Calculated properties

rhombohedral sulfur (R-3), under 1 GPa pressure | PET-OMAD-S+D3(BJ) (machine-learned potential) | volume: 19 Å³ per atom; vs expt.: S (R-3) at ambient pressure: volume 24.10 Å³/atom (diffraction)